Computed values

crystal; symmetry; case; expt.; functional; remark; result
Li4Sr3Ge2N6; No. 12; -; -; DFT-r2SCAN; -; "ρ_calc 4.46 g/cm3; E_coh per atom 3.94 eV per atom"
chalcopyrite CuAlS2; No. 122; -; density = 3.45 g/cm³; DFT-r2SCAN; -; "ρ_calc 3.50 g/cm3; E_compound − E_competing phases -64 meV/atom; E_coh per atom 4.32 eV per atom"
CdBeBr4; No. 112; -; -; DFT-HSE06; -; atomic volume 31.9 Å3/atom
CsMo2F7; No. 123; -; -; r²SCAN+U; -; "ρ_calc 4.11 g/cm3; E_compound − E_competing phases 15 meV/atom"
K2Sr2CuO2(CO3)2; No. 64; -; -; DFT-r2SCAN; -; "ρ_calc 3.87 g/cm3; E_compound − E_competing phases -5 meV/atom; E_coh per atom 5.25 eV per atom"
CsCuZn2Se3; P42/mmc; -; -; DFT-HSE06; -; formation energy -0.83 eV per atom
AgBi3Te4Br2; No. 12; -; -; r²SCAN+rVV10; -; magnetization M 0.00 μB per atom
Cu2TiAl; No. 139; -; -; DFT-r2SCAN; -; "ρ_calc 6.21 g/cm3; E_compound − E_competing phases 79 meV/atom; E_coh per atom 4.27 eV per atom; density of states at the Fermi level 0.65 per eV per atom"
ordered Cs0.2Rb0.8F; No. 166; -; -; G0W0 from r²SCAN (with r²SCAN's spin-orbit coupling added); -; "calculated smallest direct gap from G0W0 with spin-orbit coupling 9.74 eV; calculated difference between the direct and fundamental band gaps (G0W0+SOC) 0.25 eV"
U2CS; C2/m; -; -; DFT-r2SCAN; -; "maximum local moment m_max 1.82 μ_B; saturation magnetization 0.00 T; unsigned degree of spin polarisation at E_F 0.0 %; energy change from FM to the most stable non-FM ordering -41 meV per magnetic atom"
UOs2P2; No. 139; -; -; DFT-r2SCAN; -; "ρ_calc 14.30 g/cm3; E_compound − E_competing phases 47 meV/atom; E_coh per atom 6.37 eV per atom; density of states at the Fermi level 0.32 per eV per atom"
NaMn4As3; No. 123; -; -; DFT-r2SCAN; -; magnetization M 0.00 μB per atom
LiOH; Ama2; -; LiOH (tetragonal, P4/nmm): formation enthalpy = -487.2 kJ/mol, or -1.683 eV/atom (298 K); r²SCAN+D4; -; formation energy -1.67 eV per atom
Ba3Ac2Sb2Se3; No. 160; compare: mixture; -; DFT-PBEsol; -; "volume calculated with the PBEsol functional 36.29 Å3/atom; PBEsol formation energy -1.683 eV per atom"
SnMo4S8; No. 216; -; -; DFT-r2SCAN; -; "ρ_calc 5.15 g/cm3; E_compound − E_competing phases 69 meV/atom; E_coh per atom 4.63 eV per atom"
ordered PbZr0.5Ti0.5O3; No. 25; -; -; DFT-HSE06; -; "calculated E_g^dir 3.69 eV; ρ_calc 7.78 g/cm3; E_compound − E_competing phases 38 meV/atom"
CsHgSeF; C2/m; -; -; DFT-HSE06; -; "calculated E_g^dir 3.25 eV; ρ_calc 4.90 g/cm3; E_compound − E_competing phases 74 meV/atom"
TlBiCdTe3; R3m; -; -; DFT-HSE06; -; "K_HSE06 31 GPa; G_HSE06 13 GPa; elastic modulus E at the HSE06 level 35 GPa"
KCuO2; No. 63; treated as non-magnetic; KCuO2 (Cmcm): volume = 17.39 Å³/atom (diffraction); DFT-r2SCAN; -; atomic volume 17.3 Å3/atom
zinc-blende AlAs; F-43m; -; shear modulus = 42.4 GPa, Young's modulus = 116 GPa; DFT-r2SCAN; -; "shear modulus 45 GPa; Young's modulus 113 GPa"
K5As2O4(N3)3; Cm; -; -; DFT-HSE06; -; calculated E_gap 4.88 eV
Sc2Mn3Fe; No. 166; -; -; DFT-r2SCAN; the magnetic order is undecided; magnetization M 0.00 μB per atom
UNi3B2; No. 191; -; -; DFT-r2SCAN; -; formation energy -0.30 eV per atom
CrCl2; No. 58; double counting: following, kelvin: 600; -; PBEsol+DMFT at 600 K, paramagnetic; -; "E_g (DMFT, paramagnetic) 1.7 eV; largest long-time local moment (z component, paramagnetic DMFT) 4.0 μ_B"